Calculated properties

compound & space group & system & method & result & experiment \\
\hline
MgZn2O3 & P3m1 & -4.5% biaxial strain in the (10-10) plane, other dimensions held & rigid-ion Morse (force field) & E_strain 47.77 meV per atom; direction-averaged in-plane stress σip (positive for tension) -15.86 GPa & - \\
wurtzite GaN & P63mc & +1.5% biaxial strain in the (0001) plane & LDA & calculated bandgap 1.83 eV & unstrained GaN (wurtzite, P63mc): band gap = 3.4 eV (optical) \\
silica & Fd3̄m & uniaxial [001] strain of +1.2% & Vashishta (force field) & average volume per atom 17.3 Å³ per atom & unstrained SiO2 (Fd-3m): volume = 15.04 Å³/atom (diffraction) \\
InS & R3m & - & SevenNet-0+D3(BJ) (machine-learned potential) & average volume per atom 26.0 Å³ per atom & InS (Pnnm): volume = 23.29 Å³/atom (diffraction) \\